DFT results

Task: estimate the DFT-r2SCAN result for lithium strontium germanide (LiSr2Ge2) (P4/mbm).
Answer: heat of formation -0.53 eV per atom

Q: What does r2SCAN+rVV10 give for TiTaOs2 intermetallic (Fm-3m)?
A: The bulk modulus is 292 GPa.

Q: What does DFT-r2SCAN give for Hf4NiRh intermetallic (F-43m)?
A: The net magnetization is 0.00 μB per atom.

Q: What does r2SCAN+rVV10 give for beta-BeO?
A: The electron density-of-states effective mass is 0.58 m₀, the m*_DOS,h is 3.55 m₀, the minimum interband spacing to the next-higher band over near-edge electron states is 3.45 eV, the electron effective mass in the lightest direction is 0.55 m₀, the largest principal value of the conduction-band effective mass tensor is 0.61 m₀ and the absolute CBM offset between spin channels is 0.00 eV.

Q: What does r2SCAN+rVV10 give for Cs3TeF (Pm-3m)?
A: The bulk modulus is 20 GPa.

Q: What does DFT-r2SCAN give for LaPd2Cu intermetallic (Pnma)?
A: The heat of formation is -0.64 eV per atom.

Task: estimate the DFT-r2SCAN result for lanthanum zirconium titanium oxide (La24ZrTi11O60) (Pm).
Answer: crystallographic density D_x 5.45 g cm⁻³, formation energy with respect to competing phases 3 meV per atom and crystal binding energy relative to isolated atoms 7.04 eV per atom

Q: What does DFT-r2SCAN give for SrCa3Pt intermetallic (Pbcm)?
A: The heat of formation is -0.49 eV per atom.

Task: estimate the DFT-r2SCAN result for Ca4N2S (Cmcm).
Answer: volume 18.9 Å3/atom

Q: What does r2SCAN+rVV10 give for CsPO3 (P21/c)?
A: The heat of formation is -2.50 eV per atom.
When CsPO3 (P21/c) is measured, the formation enthalpy is -1241 kJ/mol (298.15 K, National Bureau of Standards evaluation).

Task: estimate the DFT-HSE06 result for CdIn4As4Se (R3m).
Answer: volume 28.6 Å3/atom

Task: estimate the DFT-r2SCAN result for palladium tin antimonide (Pd4SnSb) (Pnma).
Answer: theoretical energy gap 0.00 eV

Q: What does HSE06 with spin-orbit coupling where it matters, at 300 K give for TlGaTe2 (I4/mcm)?
A: The valence-band DOS effective mass m_d* from HSE06 is 0.92 m₀.

Q: What does DFT-HSE06 give for NiGa7(BF4)8 (P1)?
A: The theoretical min. direct gap is 2.71 eV.

Q: What does DFT-r2SCAN give for the (10-14) surface of AgSn2P (R-3m)?
A: The E_surf is 0.39 J/m2.

Q: What does r2SCANh give for NiVO4 (C2/m) (remark: the magnetic order is undecided)?
A: The net magnetization is 0.17 μB per atom.